First-principles data

anatase HfO2 / DFT-HSE06 / volume 14.0 Å3/atom [lab value: HfO2 (P21/c): volume 11.53 Å³/atom (diffraction)]
HfZrCl8 (C2) / DFT-r2SCAN / magnetization M 0.00 μB/atom
Ni2Cu5Be (P4/mmm) / DFT-r2SCAN / formation energy per atom -0.10 eV atom⁻¹
AgHg2AlSe4 (I-42m) / HSE06+D3 / theoretical min. direct gap 1.06 eV / theoretical E_g^SOC 0.98 eV / density 6.84 g/cc / energy relative to competing phases 6 meV per atom
MgTi3N4 (Cmmm) / DFT-r2SCAN / bulk modulus K 261 GPa
Sc2BiSe (P63/mmc) / DFT-r2SCAN / ρ(300 K) for 8 nm × 8 nm wire from r2SCAN 49.6 uOhm cm
Ba4In8Ge15 (R3) / DFT-HSE06 / theoretical min. direct gap 0.95 eV
LiAu2 (R-3m), spin-orbit: if heavy / the bands' velocities (r²SCAN, with PBEsol's spin-orbit correction) / unscreened plasma frequency ω_p from the r²SCAN functional 7.75 eV
BaBiO2I (Cmcm) / HSE06+D3 / theoretical band gap 3.95 eV
cubic double perovskite Sr2AlNbO6, temperature: 300 / Boltzmann equation in r²SCAN / κ_l,avg (300 K, phonon BTE, r2SCAN) 8.83 W/mK / minimum over directions of the r2SCAN lattice thermal conductivity (LTC) at 300 K 8.80 W/mK / max/min LTC anisotropy at 300 K (DFT-r2SCAN + BTE) 1.00 / r2SCAN BTE mode-averaged phonon linewidth normalized by frequency at 300 K 2.10 % / Wigner coherence term as a fraction of the total lattice thermal conductivity at 300 K (r2SCAN, Boltzmann transport) 8.77 %
Zn2InPS2 (Cmc21) / r²SCAN+rVV10 / volume 21.4 Å3/atom
CsK2P (P63mc) / DFT-HSE06 / valence-band N_v*K* at the HSE06 level 2.8 / m_h* in the lightest direction (HSE06) 2.10 m₀ / HSE06 hole effective mass along the heaviest direction 2.39 m₀ / smallest HSE06-calculated vertical energy distance from the hole band to the next band near the VB edge 0.01 eV / assured valence-band Fermi surface complexity factor N_v*K* from HSE06 2.3 / assured DOS mass m_d* for holes from HSE06 4.16 m₀
Ag2InGaTe4 (I-4), temperature: 300 / Boltzmann equation in PET-MAD, on a structure that the potential relaxed and DFT didn't / average lattice thermal conductivity at 300 K from the Boltzmann transport equation with a machine-learned potential 2.01 W/mK / maximum directional lattice thermal conductivity κ_lat at T = 300 K (BTE with MLIP force constants) 2.06 W/mK / LTC in the most thermally resistive direction at 300 K from the phonon Boltzmann equation with MLIP force constants 1.89 W/mK / MLIP-based Boltzmann-transport lattice thermal conductivity anisotropy (highest/lowest direction) at 300 K 1.09 / average isotopically pure lattice thermal conductivity at 300 K (BTE, machine-learning potential) 2.01 W/mK / mean relative phonon linewidth at 300 K (BTE, machine-learning potential) 3.60 %
Mg2ZnIn2GaAs3Se3 (Pmm2) / DFT-r2SCAN / density 4.68 g/cc / energy relative to competing phases 52 meV per atom / cohesive energy (E_coh) 3.18 eV atom⁻¹
YNiZnSi2 (I-4m2) / DFT-PBEsol / bulk modulus K 129 GPa
Li2ScHO2 (P-3m1), element: H / r²SCAN, harmonic / RMS displacement of H along one axis at 298 K (r2SCAN) 0.161 Å
La2P3N7 (P-421m) / DFT-r2SCAN / volume 12.5 Å3/atom
CdPtS3 (R-3) / DFT-r2SCAN / bulk modulus K 80 GPa
GeSi2As3 (Cmc21) / r²SCAN+rVV10 / effective hole mass m_h* along the direction of largest mass 0.73 m₀ / VB1–VB2 splitting at the VBM 1.25 eV / minimum splitting between the top two valence bands near the VBM 1.15 eV / energy separation between the VBM and the opposite-spin valence band edge 0.00 eV
Tl3PbNbO5 (Cm) / DFT-HSE06 / theoretical min. direct gap 2.75 eV / theoretical E_g^SOC 2.28 eV / density 9.09 g/cc / energy relative to competing phases 40 meV per atom
HgS (C2/c) / DFT-r2SCAN / density 7.45 g/cc / energy relative to competing phases 24 meV per atom / cohesive energy (E_coh) 1.93 eV atom⁻¹ [lab value: HgS (alpha, P3121): density 8.1 g/cm³ (298 K); HgS (phase not stated): cohesive energy 398.3 kJ/mol, or 2.064 eV per atom (enthalpy of atomisation at 298 K)]
HoVB4 (Cmmm) / DFT-r2SCAN / room-temperature resistivity 28.3 uOhm cm
CdAlSiAs3 (Cc), (010) surface / DFT-r2SCAN / surface formation energy 0.59 J m-2
Ba4NiO5 (Immm) / r²SCAN+U / volume 18.4 Å3/atom